Simulation summary

Task: estimate the r2SCAN result for monoclinic Al2BaSi2O8 (P21/c).
Answer: V/N 14 Å³ per atom
In the lab, it shows a volume of 14.35 Å³/atom (diffraction).

Q: What does r2SCAN give for ScTiTaMoC4 (P63mc)?
A: The modulus of rigidity is 199 GPa and the E is 481 GPa.

Q: What does r2SCAN+rVV10 give for tetragonal HfZnCu2Te4 (P-42m)?
A: The B_0 is 34 GPa.

Q: What does r2SCAN give for ScZr3MoTc7 (Pmm2)?
A: The magnetic moment per atom is 0.0 Bohr magnetons per atom.